First-principles data

LDA run on PbO, sheet finished: ionization potential (IP) = 4.99 eV
rVV10 run on BaPtSi (barium platinum silicide) in P213, no. 198 finished: density of states N(E) averaged over approximately E_F ± 0.4 eV = 0.288 states/eV per atom
PET-OMat-S (machine-learned potential) run on Fe2Co4GePb in P4/mmm finished: formation energy = 0.08 eV atom⁻¹
PBE+D3(BJ) run on Bi3Te2O in P-3m1 finished: C33 = 79.21 GPa, C44 = 19.24 GPa
AM05 run on SnSi4Ge5 in I-4, no. 82 finished: volume per atom = 23.0 Å^3/atom
PET-OMAD-S (machine-learned potential) run on HfTiGe2 (hafnium titanium germanide) in R-3m, no. 166 finished: lowest optical phonon frequency at Γ (imaginary shown as negative) = 151.9 cm-1
SCAN run on Ti2NbVO8 (titanium niobium vanadium oxide) in C2/m, no. 12, at 6 GPa finished: net magnetic moment μ = 0.17 μB/atom
PW91 run on La2MnSiO6 in P-1, no. 2 (remark: not the ground state; doubtful) finished: hole conductivity effective mass (directional harmonic mean) = 1.587 m_0
PBE run on Sr2ZrSnO6 (strontium zirconium tin oxide) in P4/mcc, no. 124 finished: crystallographic density D_x = 5.732 g/cc, average nearest-neighbour interatomic distance = 2.194 angstrom, lattice parameter a = 5.769 angstrom, cell length c = 8.375 angstrom
PBEsol run on N-phase sodium metaniobate finished: average high-frequency dielectric constant = 5.418
PBE run on nickeline (NiAs) in P63/mmc (remark: without LO-TO splitting) finished: top zone-centre optical mode = 277 cm-1
PBEsol run on hafnium zirconate (HfZrO4) in P-4m2, no. 115, +1.5% biaxial strain in the (001) plane (remark: without LO-TO splitting) finished: top zone-centre optical mode = 643 cm-1
WC run on fully lithiated graphite (LiC6) finished: density of states N(E) averaged over approximately E_F ± 0.2 eV = 0.164 states/eV per atom
PBEsol run on wurtzite indium monoarsenide in P63mc, no. 186 (remark: without LO-TO splitting) finished: top zone-centre optical mode = 210 cm-1 [experiment: InAs (P63mc): highest zone-centre phonon = 217.2 cm⁻¹ (nanostructure, 78 K, Raman scattering)]
HSE06 run on InCrO3 (indium chromium oxide) in R3c, no. 161 finished: net magnetic moment μ = 0.60 μB/atom
GLLB-SC run on Mg2Cd2SeTe3 in Fmm2, no. 42 finished: theoretical band-gap energy = 2.65 eV
PBEsol run on Fe-Co-Ni compound Fe3Co4Ni5 in P2/m, no. 10, +4.5% shear strain between [001] and [010] finished: average nearest-neighbour interatomic distance = 2.398 angstrom, shortest Co–neighbor distance in the first coordination shell = 2.397 angstrom, largest Co–ligand distance in the first coordination shell = 2.514 angstrom
PBEsol+D3 run on GaAl2P3 (gallium aluminum phosphide) in P3m1, no. 156, -1.6% biaxial strain in the (0001) plane finished: electron effective mass m* = 0.32 m_0
GW (G0W0 from PBE) run on cubic caesium lead bromide, +3% biaxial strain in the (111) plane finished: theoretical band-gap energy = 2.36 eV
EAM (force field) run on Zr-Ti compound Zr2Ti3 in R-3m, no. 166 (remark: without LO-TO splitting) finished: top zone-centre optical mode = 239 cm-1
PBEsol run on Mg2HgZnO4 (magnesium mercury zinc oxide) in P4mm, no. 99 (remark: doubtful) finished: density of states N(E) averaged over approximately E_F ± 0.2 eV = 0.047 states/eV per atom
PBEsol run on Cd3HgSe4 in P-43m finished: B_0 = 53 GPa
r2SCAN run on germanium(II) telluride (GeTe), nanosheet, -1% biaxial strain in its plane finished: ionization potential (IP) = 4.17 eV
PBEsol run on Cd2V2O7 in C2/m, -3.6% biaxial strain in the (001) plane, other dimensions held (remark: doubtful) finished: electron effective mass m* = 1.54 m_0
r2SCAN run on Ti-Sn compound TiSn2 in I4/mcm, no. 140 finished: volume per atom = 22.9 Å^3/atom
r2SCAN run on Mg2GeSiO6 in Cc, no. 9 finished: electron effective mass m* = 0.46 m_0
mBJ run on Sr2CdP2 (strontium cadmium phosphide) in Ibam, no. 72, on the lattice of Sr2ZnP2 finished: theoretical band-gap energy = 1.45 eV
PBEsol run on Ba2Ag2PBi in P-6m2, +0.75% biaxial strain in the (11-20) plane finished: ε_zz (z normal to the (11-20) plane) = -0.545 %
PBE+D3(BJ) run on CuScAsCl in R3m, no. 160 finished: formation energy = -0.66 eV atom⁻¹
TPSS run on Zr3CN2 in C2/m, C2/m order with 50% unlike pairs (remark: doubtful: it includes the strain energy of another functional's geometry) finished: E_rel (reference: C2/m ordering, 44% unlike pairs) = 0.182 meV atom⁻¹
r2SCAN run on SrHfSb2Se2 in P4mm, on the lattice of SrHfSb2Te2 finished: lowest optical phonon frequency at Γ (imaginary shown as negative) = -77.22 cm-1
PBE+D3(BJ) run on YTaBr7Cl in P1 (remark: doubtful) finished: electron effective mass m* = 1.82 m_0